First-principles data

- Ba2TeCl2 in Pnma: DFT (r2SCAN) cell volume per atom 36 A^3/atom
- C6H8N10 in P21/c: r²SCAN+D4 cell volume per atom 10 A^3/atom [expt.: volume = 9.92 Å³/atom (100 K, diffraction)]
- C14 Co₂Mg: DFT (r2SCAN) cell volume per atom 13 A^3/atom
- InSe₃ in P1: r²SCAN+rVV10 cell volume per atom 29 A^3/atom
- Ca₂P₆Rh₆Sr in Immm: DFT (r2SCAN) cell volume per atom 17 A^3/atom
- Fe₂SiTi in Fm3̄m: DFT (r2SCAN) cell volume per atom 11 A^3/atom
- CaCrLaO₆Ti in Pc: DFT (r2SCAN) cell volume per atom 11 A^3/atom
- Ba₂Cu₂O₃ in C2/m: DFT (r2SCAN) cell volume per atom 21 A^3/atom
- HoS₃Tl₃ in P2₁/m: r²SCAN+rVV10 cell volume per atom 28 A^3/atom
- ordered In₀.₇₅Al₀.₂₅P in P4̄3m: hybrid DFT (HSE06) cell volume per atom 24 A^3/atom
- CNbV₂ in Cmcm: DFT (r2SCAN) cell volume per atom 12 A^3/atom
- ErPSe₄ in I4₁/acd: DFT (r2SCAN) cell volume per atom 26 A^3/atom
- PtSe in P42/mmc: hybrid DFT (HSE06) cell volume per atom 22 A^3/atom
- C₂F₅LaN₄Sr₃ in Cm: hybrid DFT (HSE06) cell volume per atom 14 A^3/atom
- YP5 in P21/m: r²SCAN+rVV10 cell volume per atom 20 A^3/atom
- FeIrMn₂P₂ in Pmc2₁: DFT (r2SCAN) cell volume per atom 13 A^3/atom
- CuK₂P in Cmcm: r²SCANh cell volume per atom 26 A^3/atom
- Mg₃N₂ in Ia3̄: DFT (r2SCAN) cell volume per atom 12 A^3/atom
- Ca₂O₉Sc₄Sr in R32: DFT (r2SCAN) cell volume per atom 13 A^3/atom
- Ge₂MnSe₄ in R3̄m: r²SCAN+rVV10 cell volume per atom 22 A^3/atom
- CdK₄P₂ in R3̄m: DFT (r2SCAN) cell volume per atom 36 A^3/atom
- LaPtSb in F-43m: DFT (r2SCAN) cell volume per atom 27 A^3/atom
- Mn3(PO4)2 in P21/c: r²SCAN+U cell volume per atom 12 A^3/atom [expt.: volume = 12.00 Å³/atom (diffraction)]
- H₇Rh₂Sr in I4/mmm: DFT (r2SCAN) cell volume per atom 10 A^3/atom
- Co₂F₉K₃Mg in P4/mmm: r²SCAN+U cell volume per atom 13 A^3/atom
- Al₂Co₃Sn₂ in Immm: DFT (r2SCAN) cell volume per atom 15 A^3/atom
- AsBCa₃O₃ in P6₃/mmc: DFT (r2SCAN) cell volume per atom 17 A^3/atom
- NbSi₄V in P2: DFT (r2SCAN) cell volume per atom 14 A^3/atom
- AsPRu in P2/m: DFT (r2SCAN) cell volume per atom 16 A^3/atom
- ordered PbTe₀.₅Se₀.₅ in R3̄m: DFT (r2SCAN) cell volume per atom 32 A^3/atom
- In₂Te₄Zn in I4̄: r²SCAN+rVV10 cell volume per atom 33 A^3/atom
- Cs₂Mg(SO₄)₂·6H₂O in P2₁/c: r²SCAN+U+rVV10 cell volume per atom 11 A^3/atom [expt.: volume = 11.77 Å³/atom (293 K, diffraction)]